CsCl-type AlY / r²SCAN / unit cell dimension a 3.602 Å / volumetric mass density 4.118 g/cm3 / avg. NN distance rNN 3.119 Å [experiment: a = 3.754 Å (CsCl type, 298 K); AlY (Cmcm): density = 3.921 g/cm³ (X-ray density)]
AlB4N5 [R3m, no. 160], under 10 GPa pressure / r²SCAN / unit cell dimension a 2.645 Å / unit-cell parameter c 32.58 Å / volumetric mass density 3.540 g/cm3 / avg. NN distance rNN 1.557 Å / shortest B nearest-neighbour distance 1.516 Å / longest center-to-vertex distance in the B coordination polyhedron 1.614 Å
ordered Cd0.75Zn0.25Se0.25Te0.75 [R3m, no. 160] / r²SCAN / unit cell dimension a 4.479 Å / unit-cell parameter c 44.03 Å / volumetric mass density 5.628 g/cm3 / avg. NN distance rNN 2.691 Å
AlCuMo2Ru4 [R-3m, no. 166] / r²SCAN / unit cell dimension a 4.279 Å / unit-cell parameter c 20.97 Å / volumetric mass density 10.29 g/cm3 / avg. NN distance rNN 2.592 Å
ordered InGaS2.5Se0.5 [C2, no. 5], -3% [100] uniaxial strain / HSE / unit cell dimension a 10.83 Å / unit-cell edge length b 6.538 Å / unit-cell parameter c 6.870 Å / volumetric mass density 4.933 g/cm3 / avg. NN distance rNN 2.465 Å / shortest In nearest-neighbour distance 2.506 Å
HfSeTe [P3m1, no. 156] / r2SCAN+D3(BJ) / unit cell dimension a 3.863 Å / unit-cell parameter c 6.510 Å / volumetric mass density 7.601 g/cm3 / avg. NN distance rNN 2.739 Å / shortest Hf nearest-neighbour distance 2.667 Å / longest center-to-vertex distance in the Hf coordination polyhedron 2.883 Å
BiCsS2 [R3m, no. 160] / r²SCAN / unit cell dimension a 4.174 Å / unit-cell parameter c 24.49 Å / volumetric mass density 5.474 g/cm3 / avg. NN distance rNN 3.016 Å
CuIn2Sn [Pm, no. 6] / GGA-PBEsol (remark: doubtful: the k-mesh, or the interpolation on it, may be too coarse) / unit cell dimension a 3.166 Å / unit-cell edge length b 3.167 Å / unit-cell parameter c 8.602 Å
HfS2Se4Zr2 [P3m1, no. 156], under 6 GPa pressure / r2SCAN+D3(BJ) / unit cell dimension a 3.640 Å / unit-cell parameter c 17.01 Å / volumetric mass density 6.302 g/cm3 / avg. NN distance rNN 2.590 Å / shortest Zr nearest-neighbour distance 2.528 Å / longest center-to-vertex distance in the Zr coordination polyhedron 2.655 Å
ordered Ge0.125Si0.875 [R3m, no. 160] / r²SCAN / unit cell dimension a 3.867 Å / unit-cell parameter c 37.88 Å / volumetric mass density 2.733 g/cm3 / avg. NN distance rNN 2.360 Å
copper zinc tin selenide (Cu2ZnSnSe4) [I-42m, no. 121], -2.4% [110] uniaxial strain / GGA-PBEsol / unit cell dimension a 5.596 Å / unit-cell parameter c 11.47 Å / volumetric mass density 5.798 g/cm3 / avg. NN distance rNN 2.410 Å / shortest Sn nearest-neighbour distance 2.581 Å / longest center-to-vertex distance in the Sn coordination polyhedron 2.592 Å [experiment: unstrained Cu2ZnSnSe4 (stannite, I-42m): density = 5.67 g/cm³ (298 K); unstrained Cu2ZnSnSe4 (I-42m): a = 5.696, c = 11.385 Å]
CuGaPPd4 [P4/mmm, no. 123] / r²SCAN / unit cell dimension a 3.923 Å / unit-cell parameter c 6.535 Å / volumetric mass density 9.739 g/cm3 / avg. NN distance rNN 2.505 Å
Cd2PbS3 [Imm2, no. 44] / r²SCAN / unit cell dimension a 4.223 Å / unit-cell edge length b 13.29 Å / unit-cell parameter c 6.070 Å / volumetric mass density 5.148 g/cm3 / avg. NN distance rNN 2.587 Å / shortest S nearest-neighbour distance 2.534 Å
ordered CdSnAs1.5Sb0.5 [C2, no. 5] / r²SCAN / unit cell dimension a 13.71 Å / unit-cell edge length b 6.236 Å / unit-cell parameter c 6.271 Å / volumetric mass density 5.608 g/cm3 / avg. NN distance rNN 2.660 Å / cell angle beta (conventional cell) 116.7 deg
AsBiSb2Sc4 [P2/m, no. 10], (001) in-plane biaxial strain of -3.6% / r²SCAN / unit cell dimension a 6.857 Å / unit-cell edge length b 3.953 Å / unit-cell parameter c 7.334 Å / volumetric mass density 6.217 g/cm3 / avg. NN distance rNN 2.828 Å / shortest Sb nearest-neighbour distance 2.841 Å
Al2BiP [I-42d, no. 122] / r²SCAN / unit cell dimension a 5.912 Å / unit-cell parameter c 11.67 Å / volumetric mass density 4.785 g/cm3 / avg. NN distance rNN 2.479 Å / shortest Bi nearest-neighbour distance 2.720 Å / longest center-to-vertex distance in the Bi coordination polyhedron 2.720 Å
NiPtSi [P4/nmm, no. 129] / r²SCAN / unit cell dimension a 3.554 Å / unit-cell parameter c 6.004 Å / volumetric mass density 12.35 g/cm3 / avg. NN distance rNN 2.321 Å
BaLu4O8Pb [Amm2, no. 38], (001) in-plane biaxial strain of -1.5% / r²SCAN / unit cell dimension a 11.05 Å / unit-cell edge length b 3.295 Å / unit-cell parameter c 11.13 Å / volumetric mass density 9.603 g/cm3 / avg. NN distance rNN 2.243 Å / shortest Pb nearest-neighbour distance 2.405 Å
Ag2CoCuN2Pb4 [I4/mmm, no. 139] / r²SCAN (remark: doubtful: two programs disagree under PBEsol) / unit cell dimension a 7.634 Å / unit-cell parameter c 6.915 Å / ⟨d⟩ from the Pb site to its 2 NNs 2.699 Å
zinc aluminum selenide (ZnAl2Se4) [I-42m, no. 121] / HSE / unit cell dimension a 5.452 Å / unit-cell parameter c 11.39 Å / volumetric mass density 4.270 g/cm3 / avg. NN distance rNN 2.418 Å / shortest Zn nearest-neighbour distance 2.470 Å / longest center-to-vertex distance in the Zn coordination polyhedron 2.470 Å [experiment: ZnAl2Se4 (chalcopyrite type, I-4): density = 4.37 g/cm³]
CaLa [P-6m2, no. 187] / r²SCAN / unit cell dimension a 3.784 Å / unit-cell parameter c 6.407 Å / volumetric mass density 3.741 g/cm3 / avg. NN distance rNN 3.784 Å
AlF6LiRb2 [P-3m1, no. 164] / HSE / unit cell dimension a 5.955 Å / unit-cell parameter c 4.953 Å / volumetric mass density 3.480 g/cm3 / avg. NN distance rNN 2.067 Å / shortest Rb nearest-neighbour distance 2.997 Å / longest center-to-vertex distance in the Rb coordination polyhedron 3.672 Å
Hf2Sc9Zr [Immm, no. 71], -1.5% [010] uniaxial strain / r²SCAN / unit cell dimension a 4.626 Å / unit-cell edge length b 8.904 Å / unit-cell parameter c 13.89 Å / volumetric mass density 4.951 g/cm3 / avg. NN distance rNN 3.203 Å / shortest Hf nearest-neighbour distance 3.207 Å
beryllium telluride (BeTe) [P42/mnm, no. 136], under 1 GPa pressure / r²SCAN / unit cell dimension a 6.843 Å / unit-cell parameter c 3.999 Å / volumetric mass density 4.846 g/cm3 / avg. NN distance rNN 2.416 Å / shortest Te nearest-neighbour distance 2.416 Å / longest center-to-vertex distance in the Te coordination polyhedron 2.467 Å [experiment: BeTe (zincblende, F-43m) at ambient pressure: density = 5.09 g/cm³ (calculated (X-ray) density)]
HgK2Se4Si [I-42m, no. 121] / HSE / unit cell dimension a 8.101 Å / unit-cell parameter c 6.857 Å / volumetric mass density 4.597 g/cm3 / avg. NN distance rNN 2.616 Å
monoclinic yttrium(III) oxide [C2/m, no. 12], +1.5% [100] uniaxial strain / HSE / unit cell dimension a 14.14 Å / unit-cell edge length b 3.461 Å / unit-cell parameter c 8.576 Å / volumetric mass density 5.451 g/cm3 / avg. NN distance rNN 2.232 Å / shortest Y nearest-neighbour distance 2.193 Å [experiment: Y2O3 (C2/m): a = 13.892, b = 3.494, c = 8.614 Å (synchrotron powder XRD, on the paper's own axes); unstrained Y2O3 (monoclinic, C2/m): density = 5.43 g/cm³]
Rb2AgBr3Cl [Amm2] / r²SCAN / unit cell dimension a 4.437 Å / unit-cell edge length b 10.54 Å / unit-cell parameter c 10.98 Å / volumetric mass density 3.584 g/cm3 / avg. NN distance rNN 2.777 Å
Ba3O7Ti2 [Fmm2, no. 42], -2.25% [010] uniaxial strain / r²SCAN / unit cell dimension a 5.745 Å / unit-cell edge length b 20.76 Å / unit-cell parameter c 5.770 Å / volumetric mass density 5.981 g/cm3 / avg. NN distance rNN 2.101 Å / shortest Ba nearest-neighbour distance 2.674 Å
K2B2ZrO6 [R-3m] / HSE / unit cell dimension a 5.292 Å / unit-cell parameter c 17.78 Å / volumetric mass density 3.315 g/cm3 / avg. NN distance rNN 1.702 Å [experiment: a = 5.283, c = 17.518 Å (diffraction)]
In2O6Zn3 [R3m, no. 160], (0001) in-plane biaxial strain of +3% / HSE / unit cell dimension a 3.510 Å / unit-cell parameter c 40.80 Å / volumetric mass density 5.973 g/cm3 / avg. NN distance rNN 2.018 Å / shortest In nearest-neighbour distance 2.027 Å / longest center-to-vertex distance in the In coordination polyhedron 2.258 Å
Ti6HfAl [P-6m2], +0.5% biaxial strain in the (0001) plane / r²SCAN / unit cell dimension a 5.939 Å / unit-cell parameter c 4.668 Å / volumetric mass density 5.737 g/cm3 / avg. NN distance rNN 2.892 Å / shortest Al nearest-neighbour distance 2.885 Å / longest center-to-vertex distance in the Al coordination polyhedron 2.970 Å
Sb2SeZn [R3m, no. 160] / r2SCAN+D3(BJ) / unit cell dimension a 4.063 Å / unit-cell parameter c 24.01 Å / volumetric mass density 5.628 g/cm3 / avg. NN distance rNN 2.622 Å / Se–neighbour distance averaged over the 3 closest atoms 2.431 Å